When LiCuF$_{6}$ (R$\bar{3}$, No. 148) is calculated with r2SCAN+rVV10, the bulk modulus B is 37 GPa.

When Cs$_{4}$KAu$_{3}$Cl$_{2}$ (P4mm, No. 99) is calculated with r2SCAN+rVV10, the G is 12 GPa and the tensile modulus is 29 GPa.

When CeCuZn7Co15S32 (R3m) is calculated with r²SCAN, the V/N is 16 Å³/atom.

Experimentally, LaGa2 (P6/mmm) has a formation enthalpy of -207 kJ/mol (298.15 K, liquid gallium solution calorimetry). When LaGa$_{2}$ (P6/mmm, No. 191) is calculated with revTPSS, the formation energy is -0.8 eV per atom.

When K$_{18}$Ni$_{10}$Sn$_{11}$O$_{40}$ (P1, No. 1) is calculated with r2SCAN+U (remark: the magnetic order is undecided), the magnetisation μ$_{0M}$ is 0.22 T.

We ran r²SCAN on the (110) surface of FeNiSb6 (Pn-3) (no spin) and found that its surface energy σ is 0.9 J/m^2.

When La$_{3}$ThN$_{4}$ (Pm$\bar{3}$m, No. 221) is calculated with r²SCAN, the V/N is 18 Å³/atom.

When Ag$_{12}$Hg$_{6}$SnGe$_{6}$S$_{23}$ (P1, No. 1) is calculated with r2SCANh, the V/N is 23 Å³/atom.

When a (211)-oriented La$_{3}$SbTe$_{3}$ surface (P2$_{1}$3, No. 198) is calculated with r2SCAN+rVV10, the surface energy σ is 0.8 J/m^2.

When Pd2Cu (P-3m1) is calculated with revTPSS, the V/N is 14 Å³/atom.

We ran r²SCAN on La$_{2}$SeS$_{2}$ (Pnma, No. 62) and found that its V/N is 26 Å³/atom.

We ran r²SCAN on MoBe$_{2}$ (Fd$\bar{3}$m, No. 227) and found that its bulk modulus B is 207 GPa.